{"compound": "B2PSb", "space_group": "#115", "system": "at 4 GPa", "method": "GGA-PBEsol", "volume [Å³ per atom]": 14.1}
{"compound": "In2AlP3", "space_group": "P3m1", "method": "GGA-PBEsol", "volume [Å³ per atom]": 23.7}
{"compound": "cubic Li2S", "system": "at 1.5 GPa", "method": "PBE+D2", "volume [Å³ per atom]": 15.0, "lab value": "Li2S (Fm-3m) at ambient pressure: volume 15.62 Å³/atom (diffraction)"}
{"compound": "rocksalt HfN", "space_group": "#225", "method": "GGA-PBEsol", "volume [Å³ per atom]": 11.3, "lab value": "volume 11.53 Å³/atom (diffraction)"}